First-principles data

vanadium (Im-3m) / PBE / lattice parameter a: 2.997 Å / crystallographic density D<sub>x</sub>: 6.286 g/cc / avg. NN distance r<sub>NN</sub>: 2.595 Å; vs measured: a = 3.024 Å (298 K, X-ray diffraction), density = 6.022 g/cm³ (cubic, 298 K)
AuO<sub>2</sub>F<sub>6</sub> (P-1), at p = 3 GPa / r²SCAN+D3(BJ) / lattice parameter a: 4.612 Å / unit-cell edge length b: 4.786 Å / c-axis length: 4.896 Å / crystallographic density D<sub>x</sub>: 5.520 g/cc / avg. NN distance r<sub>NN</sub>: 1.748 Å / shortest bond length from O to its first coordination sphere: 1.163 Å; vs measured: AuO2F6 (P-1): a = 4.933, b = 4.973, c = 5.006 Å (diffraction, on the paper's own axes)
Ba<sub>4</sub>Mg<sub>2</sub>In<sub>2</sub>Si<sub>3</sub>Ge (Fmm2), +1% [001] uniaxial strain / PBEsol / lattice parameter a: 9.117 Å / unit-cell edge length b: 9.860 Å / c-axis length: 15.98 Å / crystallographic density D<sub>x</sub>: 4.551 g/cc / avg. NN distance r<sub>NN</sub>: 2.947 Å / shortest bond length from Ba to its first coordination sphere: 3.581 Å
GaAlAs<sub>2</sub> (Pmn2<sub>1</sub>) / r2SCAN / lattice parameter a: 4.013 Å / unit-cell edge length b: 8.028 Å / c-axis length: 5.667 Å / crystallographic density D<sub>x</sub>: 4.485 g/cc / avg. NN distance r<sub>NN</sub>: 2.454 Å
Al<sub>2</sub>GaP<sub>3</sub> (Cc), -1.5% isotropic strain within the (001) plane / PBEsol / lattice parameter a: 6.588 Å / unit-cell edge length b: 11.41 Å / c-axis length: 6.726 Å / crystallographic density D<sub>x</sub>: 3.011 g/cc / avg. NN distance r<sub>NN</sub>: 2.340 Å / shortest bond length from P to its first coordination sphere: 2.337 Å
K<sub>2</sub>CoGe<sub>2</sub>O<sub>6</sub> (C222<sub>1</sub>) / PBE+U / lattice parameter a: 6.542 Å / unit-cell edge length b: 9.996 Å / c-axis length: 10.95 Å
orthorhombic MgGeN2 (Pna21), +3% uniaxial strain along [010] / PBEsol / lattice parameter a: 5.431 Å / unit-cell edge length b: 6.819 Å / c-axis length: 5.132 Å / crystallographic density D<sub>x</sub>: 4.366 g/cc / avg. NN distance r<sub>NN</sub>: 1.920 Å / shortest bond length from Ge to its first coordination sphere: 1.860 Å; vs measured: MgGeN2 (wurtzite-derived orthorhombic, Pna21): a = 5.494, b = 6.611, c = 5.166 Å (powder, on the paper's own axes); unstrained MgGeN2 (Pna21): density = 4.41 g/cm³ (X-ray density, X-ray powder diffraction)
NaCl-type barium telluride, -1.5% [111] uniaxial strain / PBEsol / lattice parameter a: 6.958 Å / crystallographic density D<sub>x</sub>: 5.224 g/cc / avg. NN distance r<sub>NN</sub>: 3.479 Å / shortest bond length from Te to its first coordination sphere: 3.479 Å / maximum distance from Te to its first-shell neighbors: 3.479 Å / ⟨ε<sub>⊥</sub>⟩: 0.521 %; vs measured: unstrained BaTe (B1, Fm-3m): a = 7.005 Å; unstrained BaTe (Fm-3m): density = 5.13 g/cm³ (298 K)
CdHgTe<sub>2</sub> (R3m), +4.5% [0001] uniaxial strain / PBEsol / lattice parameter a: 4.537 Å / c-axis length: 23.47 Å / crystallographic density D<sub>x</sub>: 6.768 g/cc / avg. NN distance r<sub>NN</sub>: 2.824 Å / shortest bond length from Cd to its first coordination sphere: 2.818 Å / maximum distance from Cd to its first-shell neighbors: 2.855 Å
CrNbS4 (P-6m2) / rVV10 (remark: doubtful) / lattice parameter a: 3.241 Å / c-axis length: 12.13 Å / crystallographic density D<sub>x</sub>: 4.108 g/cc / avg. NN distance r<sub>NN</sub>: 2.417 Å / shortest bond length from S to its first coordination sphere: 2.359 Å / maximum distance from S to its first-shell neighbors: 2.475 Å
MgZnSe<sub>2</sub> (P3m1), -1% [1-100] uniaxial strain / PBE / lattice parameter a: 4.120 Å / c-axis length: 6.800 Å / crystallographic density D<sub>x</sub>: 4.084 g/cc / avg. NN distance r<sub>NN</sub>: 2.508 Å / shortest bond length from Se to its first coordination sphere: 2.485 Å / maximum distance from Se to its first-shell neighbors: 2.607 Å
NbO2 (I41/amd) / PBEsol / lattice parameter a: 4.002 Å / c-axis length: 8.708 Å / crystallographic density D<sub>x</sub>: 5.948 g/cc / avg. NN distance r<sub>NN</sub>: 2.001 Å / shortest bond length from Nb to its first coordination sphere: 2.001 Å / maximum distance from Nb to its first-shell neighbors: 2.138 Å; vs measured: NbO2 (tetragonal, I41/a): density = 5.9 g/cm³ (theoretical density)
NbTaN<sub>2</sub> (P-6m2), -1.5% isotropic strain within the (0001) plane / PBE / lattice parameter a: 2.931 Å / c-axis length: 16.94 Å / crystallographic density D<sub>x</sub>: 11.93 g/cc / avg. NN distance r<sub>NN</sub>: 2.199 Å / shortest bond length from Ta to its first coordination sphere: 2.196 Å / maximum distance from Ta to its first-shell neighbors: 2.212 Å
Au<sub>3</sub>Cu<sub>3</sub>Sn<sub>2</sub> (Amm2), +4.5% [100] uniaxial strain / PBEsol / lattice parameter a: 4.534 Å / unit-cell edge length b: 6.010 Å / c-axis length: 9.712 Å / crystallographic density D<sub>x</sub>: 12.79 g/cc / avg. NN distance r<sub>NN</sub>: 2.670 Å / shortest bond length from Sn to its first coordination sphere: 2.721 Å
In (I4/mmm) / PBE (remark: doubtful: the cell's symmetry or starting geometry may have kept it from a lower structure) / lattice parameter a: 3.459 Å / c-axis length: 4.594 Å / avg. NN distance r<sub>NN</sub>: 3.355 Å; vs measured: a = 3.253 Å (tetragonal)
Re<sub>2</sub>S<sub>3</sub>Se, two-dimensional structure / PBEsol / lattice parameter a: 3.026 Å / unit-cell edge length b: 5.697 Å / avg. NN distance r<sub>NN</sub>: 2.400 Å / thickness between the outermost atoms: 3.407 Å
Cu<sub>2</sub>CdSnO<sub>4</sub> (C2/m), +2% isotropic strain within the (001) plane / PBEsol / lattice parameter a: 12.04 Å / unit-cell edge length b: 3.307 Å / c-axis length: 5.802 Å / crystallographic density D<sub>x</sub>: 6.225 g/cc / avg. NN distance r<sub>NN</sub>: 1.937 Å / strain perpendicular to the (001) plane: -2.198 %
Mg<sub>7</sub>ZnO<sub>8</sub> (Cmmm), -0.75% [100] uniaxial strain / LDA / lattice parameter a: 5.854 Å / unit-cell edge length b: 11.80 Å / c-axis length: 4.178 Å / crystallographic density D<sub>x</sub>: 4.181 g/cc / avg. NN distance r<sub>NN</sub>: 2.072 Å / shortest bond length from O to its first coordination sphere: 2.066 Å
MnFe2Ni9 (P-3m1), +1.5% biaxial strain in the (0001) plane / PBEsol / lattice parameter a: 5.016 Å / c-axis length: 6.006 Å / crystallographic density D<sub>x</sub>: 8.816 g/cc / avg. NN distance r<sub>NN</sub>: 2.461 Å / shortest bond length from Fe to its first coordination sphere: 2.462 Å / maximum distance from Fe to its first-shell neighbors: 2.508 Å
ScInN<sub>2</sub> (P2/m) / PBEsol / lattice parameter a: 5.544 Å / unit-cell edge length b: 3.236 Å / c-axis length: 7.920 Å / crystallographic density D<sub>x</sub>: 6.585 g/cc / avg. NN distance r<sub>NN</sub>: 2.253 Å / lattice parameter β (conventional cell): 90.80 deg
DyCr<sub>2</sub>BP (Cmcm) / PBE / lattice parameter a: 3.767 Å / unit-cell edge length b: 10.45 Å / c-axis length: 7.116 Å
Ru<sub>3</sub>Rh (P-6m2), -1.5% isotropic strain within the (0001) plane / PBE / lattice parameter a: 2.682 Å / c-axis length: 8.708 Å / crystallographic density D<sub>x</sub>: 12.44 g/cc / avg. NN distance r<sub>NN</sub>: 2.644 Å / shortest bond length from Rh to its first coordination sphere: 2.682 Å / maximum distance from Rh to its first-shell neighbors: 2.712 Å
Ga<sub>2</sub>AlN<sub>3</sub> (P3m1) / PBE / lattice parameter a: 3.188 Å / c-axis length: 15.52 Å / crystallographic density D<sub>x</sub>: 5.067 g/cc / avg. NN distance r<sub>NN</sub>: 1.936 Å
Ca<sub>3</sub>ZnF<sub>8</sub> (Cmmm) / PBEsol / lattice parameter a: 7.111 Å / unit-cell edge length b: 7.158 Å / c-axis length: 6.881 Å / crystallographic density D<sub>x</sub>: 3.201 g/cc / avg. NN distance r<sub>NN</sub>: 2.125 Å / shortest bond length from Ca to its first coordination sphere: 2.203 Å